Computed values

Ta2Si4C5Ge (P3m1) by GGA-PBE => calculated bandgap 0.00 eV
hieratite (K2SiF6), ε_biax = +1% in the (001) plane by GGA-PBE => calculated bandgap 7.11 eV [measured: unstrained K2SiF6 (Fm-3m): optical gap = 9.6 eV (powder, 7.3 K, exciton peak in synchrotron VUV luminescence excitation spectrum)]
Ga2AlP3 (P3m1), +1% uniaxial strain along [0001] by LDA => calculated bandgap 1.40 eV
Sr2MnVO6 (Pmm2), on the lattice of Ba2MnVO6 by HSE06 => calculated bandgap 0.00 eV
Sc6GaN7 (Immm) by GGA-PBE => calculated bandgap 0.28 eV
NbNiAl2 (I-4m2), uniaxially strained by -1% along [100] by WC => calculated bandgap 0.00 eV
rock salt YN, ε_biax = -1.6% in the (001) plane by PBE0 => calculated bandgap 1.74 eV [measured: unstrained YN (Fm-3m): band gap = 1.5 eV]
CsLaNF (R3m), uniaxially strained by +1.5% along [11-20] by HSE06@PBE => calculated bandgap 2.44 eV
Mn2PdZn (P4/mmm), -1.2% biaxial strain in the (001) plane by GGA-PBEsol (remark: not the ground state) => calculated bandgap 0.00 eV
Y2OTe2 (P-6m2) by HSE06 => calculated bandgap 1.21 eV
cubic perovskite CaVO3 by LDA => calculated bandgap 0.00 eV
Na5LiF6 (C2/m), uniaxially strained by -1.5% along [100] by HSE06@PBE => calculated bandgap 8.51 eV